Computed values

hafnium titanium tantalum oxide HfTi$_{2}$TaO$_{8}$ (Pm), on the lattice of HfTi2VO8
functional: DFT (r2SCAN)
magnetic moment: 0.08 μ_B/atom

Mo$_{2}$NbCN$_{2}$ (P3m1)
functional: DFT (PBE)
ρ: 8.521 g/cc
mean distance to the closest neighbouring atom: 2.187 Å
lattice constant a: 2.924 Å
unit-cell edge length c: 8.548 Å
⟨d⟩ from the Mo site to its 6 NNs: 2.184 Å

TiSi (Cmmm), +3.38% shear strain between [010] and [001]
functional: DFT (r2SCAN)
remark: without LO-TO splitting
maximum zone-center phonon frequency (no LO-TO splitting): 370 1/cm

aluminum bismuth oxide AlBiO$_{3}$ (R$\bar{3}$), -1.2% biaxial strain in the (0001) plane
functional: r2SCAN+D4
atomic volume: 14.2 A^3/atom

lanthanum iron silicide LaFeSi (P4/nmm), -0.5% uniaxial strain along [110]
functional: DFT (r2SCAN)
atomic volume: 20.1 A^3/atom

NaNbO3 (R3m)
functional: DFT (PBE)
atomic volume: 12.7 A^3/atom
expt.: NaNbO3 (Pbcm): volume = 11.92 Å³/atom (diffraction)

orthorhombic cesium lead bromide, +1% uniaxial strain along [100]
functional: DFT (PBEsol)
atomic volume: 36.8 A^3/atom
expt.: unstrained CsPbBr3 (Pnma): volume = 39.66 Å³/atom (293 K, diffraction)

GeSi$_{5}$ (Imm2)
functional: HSE06@PBE
computed smallest valence-to-conduction band gap at the same k-point: 1.645 eV